Simulation summary

DFT (PBE) gives sphalerite-type CdTe (+2.4% biaxial strain in the (001) plane) a hole mass (harmonic mean over directions) of 0.111 m_e, an energy relative to the unstrained cell of 4.591 meV/atom and a mean in-plane stress, positive in tension of 0.828 GPa. In the lab, unstrained CdTe (zincblende, F-43m) shows a hole mass of 0.75 m_e.
DFT (PBEsol) predicts that TaCoCuAl in P4mm, No. 99 has a density of 10.54 g/cm³, a mean distance to the nearest neighbour of 2.503 Å, a lattice constant a of 2.809 Å, a lattice constant c of 6.596 Å and a mean distance from the Ta site to its 13 nearest neighbours of 2.763 Å.
DFT (PBEsol) predicts that Ti2PtAl in P4/mmm, No. 123 has a volume of 15.6 Å³/atom.
DFT (PBEsol) gives BaMg2As2 in C2/m, No. 12 an elastic Debye temperature of 318.1 K.
DFT (PBEsol) gives MgPb3Se4 in Pm-3m, No. 221 a volume of 26.8 Å³/atom.
DFT (PBEsol) predicts that ordered InP0.75As0.25 in R3m, No. 160 has a shear modulus (Hill average) of 30.85 GPa, a Young's modulus (Hill average) of 79.70 GPa, an elastic constant C11 of 111.7 GPa, an elastic constant C12 of 43.08 GPa and an elastic constant C13 of 36.17 GPa.
DFT (PBEsol) gives cubic TaC (-1.6% biaxial strain in the (001) plane) a resistivity at 300 K of 13.3 μΩ cm. When unstrained TaC (cubic (A1), Fm-3m) is measured, the resistivity is 25 μΩ cm.
PET-OMAD-S (machine-learned potential) predicts that BaMg2Bi2 in P-3m1, No. 164 (remark: without LO-TO splitting) has a highest zone-center phonon of 217 cm-1.
GFN1-xTB (tight binding) gives ordered In0.25Al0.75As in P-43m, No. 215 a volume of 22.6 Å³/atom.
HSE06@PBE gives HfGeO4 in I41/a a computed band gap of 6.24 eV.
r2SCAN meta-GGA predicts that Rh2CuAl in Pmm2, No. 25 has a bulk modulus of 210 GPa.
PET-MAD-S 1.6 (machine-learned potential) gives fcc Pd (at 15 GPa) a volume of 13.9 Å³/atom. Experimentally, Pd (Fm-3m) at ambient pressure has a volume of 14.75 Å³/atom (diffraction).
DFT (PBEsol) gives hexagonal InGaO3 (remark: without LO-TO splitting) a highest zone-center phonon of 648 cm-1.
r2SCAN meta-GGA predicts that bct Sn in I4/mmm, No. 139 has a volume of 27.2 Å³/atom. In the lab, it shows a volume of 29.51 Å³/atom (diffraction).
DFT (PBEsol) predicts that YPtSb in F-43m (remark: without LO-TO splitting) has a highest zone-center phonon of 186 cm-1.
GFN1-xTB (tight binding) gives wurtzite SiGe in P63mc (+1.2% biaxial strain in the (0001) plane) a volume of 23.6 Å³/atom.
DFT (PBE) gives Ti3NbN4 in Pm-3m, No. 221 a formation energy of -1.55 eV/atom.
PET-MAD-S 1.6 (machine-learned potential) predicts that TiNbGe in P3m1, No. 156 (remark: doubtful: it relaxed to a cell whose proportions differ from the given one's by over 8%) has a lowest optical phonon at the zone centre (negative if imaginary) of 153.4 cm⁻¹.
PET-OMAD-S+D3(BJ) (machine-learned potential) predicts that YSc2AlN4 in Cmmm has a bulk modulus of 210 GPa.
r2SCAN meta-GGA predicts that scheelite-type SrMoO4 in I41/a, No. 88 (remark: doubtful: it includes the strain energy of another functional's geometry) has a formation energy of -2.79 eV/atom. As measured, it has a formation enthalpy of -370.3 kcal/mol (298 K).
DFT (PBEsol) gives TiNbN in P3m1 a resistivity at 300 K of 36.5 μΩ cm.
r2SCAN meta-GGA predicts that TaWC in P3m1 has a volume of 13.1 Å³/atom.
DFT-LDA gives Y2C in R-3m, No. 166 (-3% uniaxial strain along [0001]) a density of states within about 0.2 eV of the Fermi level of 0.987 states/eV per atom and a mean Fermi velocity of 2.152 10⁵ m/s.
r2SCAN meta-GGA gives Ni2Si in I4/mmm, No. 139 (on the lattice of Pt2Si) a density of states within about 0.2 eV of the Fermi level of 0.612 states/eV per atom, a mean Fermi velocity of 4.943 10⁵ m/s and a largest spin moment on one atom of 0.000 μB.